Ba3Lu4O9 (R3), +1.5% uniaxial strain along [1-100] by PET-OMat-S (machine-learned potential) -> strain energy 1.935 meV per atom, stress along the uniaxial loading direction (positive for tension) 2.503 GPa
Ti2Sr2Ba2Te7Se (P1) by PET-OMat-S (machine-learned potential) -> Voigt–Reuss–Hill shear modulus 9.94 GPa, polycrystalline Young's modulus (Hill) 25.74 GPa, frequency of the highest optical mode at Γ in the computed cell 324.2 1/cm, Hill-averaged Poisson ratio 0.295, v_L (polycrystal) 2.648 km/s, v_t (polycrystal) 1.428 km/s
intermetallic TiRhPtAl (I-4m2), lattice fixed to that of TiCoPtAl by GGA-PBEsol (remark: without LO-TO splitting) -> highest-frequency Γ mode without LO–TO splitting 373 1/cm
intermetallic Ba2CaBi2 (P-3m1) by MN12-L (remark: doubtful: the gap is so narrow that the bands may be inverted) -> harmonic mean of the directional hole effective masses 0.175 m_0
AgTeF6 (Fm-3m), +2.4% biaxial strain in the (111) plane by HSE -> volume 21.0 Å³ per atom
hafnium zirconium tungsten nitride HfZr4WN6 (P3m1) by WC (remark: doubtful: it includes the strain energy of another functional's geometry) -> E_form -1.79 eV atom⁻¹
calcium lead bromide Ca2PbBr6 (C2/m), under biaxial strain of +1.2% in the (001) plane by r2SCAN+D3(BJ) -> volume 34.0 Å³ per atom
intermetallic PdNi2Ga (P4/mmm) by WC -> density of electronic states g(E) within roughly 0.2 eV on either side of the Fermi level 0.934 states/eV per atom, average Fermi velocity 2.515 10⁵ m/s, DOS spin polarization near E_F -39.91 %, max. atomic spin moment m_s 0.330 Bohr magnetons
manganese rhodium boride Mn2RhB2 (Cmmm) by PET-OMat-S (machine-learned potential) -> E_form -0.37 eV atom⁻¹
Pb3HgS2Se2 (Pmm2) by vdW-DF2 -> volume 30.2 Å³ per atom
InTl3P2Sb2 (C2) by GGA-PBEsol -> volume 31.1 Å³ per atom
Bi2Al5AsSe3 (Pmm2) by HSE12s+SOC -> calculated band gap E_g 0.90 eV
calcium aluminum selenide Ca2Al2Se5 (P-3m1), under biaxial strain of +1% in the (0001) plane by rMS-RPBEl -> calculated minimum direct band gap 1.262 eV
CuIn (C2/m) by GGA-PBEsol -> Cu-site bond length averaged over the 9 nearest neighbours 2.700 Å
KNbO3 (potassium niobate) (Amm2), under biaxial strain of -1.6% in the (010) plane by r²SCAN -> strain energy 7.332 meV per atom, mean in-plane stress σ_∥ (positive = tensile) -5.793 GPa
scandium indium aluminum nitride ScInAlN3 (P3m1), -0.75% axial strain in the [1-100] direction by r²SCAN -> strain energy 0.721 meV per atom, stress along the uniaxial loading direction (positive for tension) -2.612 GPa
CdHg2ZnTe4 (Amm2) by rev-vdW-DF2 -> E_form -0.22 eV atom⁻¹
La2Mg2Sb2N (I4/mmm) by r²SCAN -> E_form -1.17 eV atom⁻¹
half-Heusler titanium cobalt antimonide, +2.4% (001) biaxial strain, out-of-plane dimension fixed by GW (G0W0@PBE) -> calculated band gap E_g 1.34 eV
Al3Ti6CN2 (Cm) by GGA-PBEsol -> E_form -1.11 eV atom⁻¹
intermetallic Mo3Ni (Pm-3n), lattice fixed to that of Ta3Ni by r²SCAN -> density of electronic states g(E) within roughly 0.2 eV on either side of the Fermi level 1.316 states/eV per atom, max. atomic spin moment m_s 0.000 Bohr magnetons
hafnium tantalum nitride Hf2TaN (Cmmm) by LDA (VWN) (remark: doubtful) -> average Fermi velocity 3.875 10⁵ m/s
tetragonal tungsten trioxide (P4/ncc), +1.5% axial strain in the [110] direction by PET-OMAD-S (machine-learned potential) -> volume 13.9 Å³ per atom [lab value: unstrained WO3 (P4/ncc): volume 13.74 Å³/atom (diffraction)]
In2CuAsS2 (I-4m2) by PET-OMAD-S (machine-learned potential) -> volume 23.1 Å³ per atom